Calculated properties

β-bismuth monoiodide (uniaxial strain ∥ [100]: +1%) was studied in PET-OMat-S+D3(BJ) (machine-learned potential), where its volume equals 40 A^3/atom. When unstrained BiI (C2/m) is measured, the volume is 39.78 Å³/atom (diffraction).

Within SevenNet-l3i5 (machine-learned potential), Zr3Ti3In2C2 [P4mm] is found to have a volume of 17 A^3/atom.